Task: estimate the PET-MAD-S 1.6 (machine-learned potential) result for a free-standing 2D crystal of titanium diselenide (TiSe2).
Answer: lowest zone-center optical phonon frequency (negative if imaginary) 49.01 cm-1

Q: What does MACE-MPA-0 (machine-learned potential) give for SnCdFe4Mn2 (space group #166)?
A: The Voigt–Reuss–Hill shear modulus is 39.55 GPa, the aggregate Young's modulus Y (VRH) is 106.7 GPa, the elastic constant C11 is 208.8 GPa, the elastic constant C12 is 84.36 GPa, the elastic constant C13 is 58.61 GPa and the elastic constant C33 is 238.3 GPa.

Task: estimate the DFT (LDA) result for NiCoGeSi (space group #4) (uniaxial [010] strain of +2.4%).
Answer: N(E) within ~0.2 eV of EF 0.444 states/eV per atom, strain energy 3.622 meV/atom and applied uniaxial stress (σ > 0 for tension) 4.026 GPa

Task: estimate the PW91 result for AuTi (space group #221) (constrained to the TiZn lattice).
Answer: N(E) within ~0.2 eV of EF 1.276 states/eV per atom, average vF 2.912 10⁵ m/s, degree of spin polarisation around EF 24.89 % and largest local spin magnetic moment μ_spin 0.611 μB
As measured, AuTi (Pmma) has an ordered moment of 0.15 μB (for Ti, at 2 K, by neutron diffraction, on a polycrystal).

Task: estimate the SevenNet-0 (machine-learned potential) result for Sn2ZrBa3O9 (space group #65).
Answer: volume per atom 14.9 Å3/atom

Q: What does DFT-PBEsol give for NiPt2Co (space group #156) ((0001) biaxial strain, ε = -1.5%)?
A: The net magnetic moment μ is 0.78 μ_B/atom.

Q: What does HSEsol give for AlIn2As3 (space group #156)?
A: The computed VBM–CBM gap is 0.87 eV.

Task: estimate the DFT-PBE result for Sb2RuFeO6 (space group C2/m) (at 5 GPa).
Answer: a 5.805 angstrom, b-axis length 5.318 angstrom, c 7.969 angstrom, mass per unit volume 6.702 g/cm3, average nearest-neighbour interatomic distance 1.986 angstrom and shortest Fe–neighbor distance in the first coordination shell 1.968 angstrom

Q: What does DFT-PBE give for ordered Sn0.6Ge0.3Si0.1 (space group #160) ((0001) biaxial strain, ε = +0.8%)?
A: The ε⊥ (normal to the (0001) plane) is -0.445 %.

Q: What does DFT (r2SCAN) give for MgHgSeTe (space group Pmm2) (on the lattice of CdHgSeTe)?
A: The computed VBM–CBM gap is 0.63 eV.

Q: What does DFT-PBE give for PtHfSi (space group #216)?
A: The volume per atom is 18.9 Å3/atom.
Experimentally, PtHfSi (Pnma) has a volume of 15.91 Å³/atom (diffraction).

Q: What does SevenNet-0+D3(BJ) (machine-learned potential) give for γ-InSe (space group R3m) (-1% uniaxial strain along [0001])?
A: The volume per atom is 29.6 Å3/atom.